[MACE-MPA-0 (machine-learned potential)] rhombohedral perovskite BiAlO3: volume = 12 Å^3/atom
[GFN1-xTB (tight binding)] triclinic HfGeSi4N8 (space group P1): volume = 11 Å^3/atom
[MACE-MPA-0 (machine-learned potential)] cubic SrTiO3 (space group Pm-3m): volume = 12 Å^3/atom; vs lab value: volume = 11.91 Å³/atom (diffraction)
[PBE] Mg3Au (space group P63/mmc): volume = 20 Å^3/atom; vs lab value: volume = 19.72 Å³/atom (diffraction)
[r2SCAN] Ta2NbP3 (space group P-62m): volume = 16 Å^3/atom
[SCAN] CaO: volume = 14 Å^3/atom; vs lab value: volume = 13.95 Å³/atom (298 K, diffraction)
[SevenNet-0 (machine-learned potential)] Hf6ZrTiO16 (space group Amm2): volume = 11 Å^3/atom
[LDA] inverse perovskite Ba3PbO (space group Pm-3m): volume = 31 Å^3/atom; vs lab value: volume = 32.54 Å³/atom (diffraction)